DFT results

## CH₄ (I-43m)
HSE06+D3 results
density: 0.568 g/cm³
mean distance to the nearest neighbour: 1.089 Å

## hexagonal Ni₃In, alternating spin-up and spin-down (0001) planes
DFT (PBEsol) results
density: 9.661 g/cm³
mean distance to the nearest neighbour: 2.513 Å

## AgCu₂PTe₄ (Aem2)
DFT (r2SCAN) results
density: 5.961 g/cm³
mean distance to the nearest neighbour: 2.567 Å
lattice constant a: 8.346 Å
lattice constant b: 9.114 Å
lattice constant c: 11.37 Å

## Sn₄SSe₂Te (P4/mmm)
DFT (r2SCAN) results
density: 5.890 g/cm³
mean distance to the nearest neighbour: 2.949 Å
lattice constant a: 4.300 Å
lattice constant c: 12.08 Å
mean distance from the Sn site to its 6 nearest neighbours: 3.035 Å

## ordered Hg₀.₆Mg₀.₄Te (R-3m)
DFT (PBEsol) results
density: 7.948 g/cm³
mean distance to the nearest neighbour: 2.977 Å
lattice constant a: 4.229 Å
lattice constant c: 52.14 Å
mean distance from the Mg site to its 6 nearest neighbours: 2.957 Å

## Nb₂MnSe₄ (C2/m), alternating spin-up and spin-down (110) planes
DFT (PBEsol) results
density: 6.949 g/cm³
mean distance to the nearest neighbour: 2.560 Å

## LuI₃O₉ (P2₁/c)
DFT (PBEsol) results
density: 6.265 g/cm³
mean distance to the nearest neighbour: 1.873 Å
lattice constant a: 8.567 Å
lattice constant b: 5.912 Å
lattice constant c: 16.11 Å
β of the conventional cell: 114.6 °
experiment: a = 8.641, b = 5.996 Å (single crystal, single-crystal X-ray diffraction, on the paper's own axes); LuI3O9 (phase not stated): density = 6.12 g/cm³ (calculated X-ray density)

## Hf₂WC₂N (Imm2)
DFT (r2SCAN) results
density: 13.93 g/cm³
mean distance to the nearest neighbour: 2.209 Å
lattice constant a: 3.203 Å
lattice constant b: 4.461 Å
lattice constant c: 9.660 Å
mean distance from the W site to its 6 nearest neighbours: 2.256 Å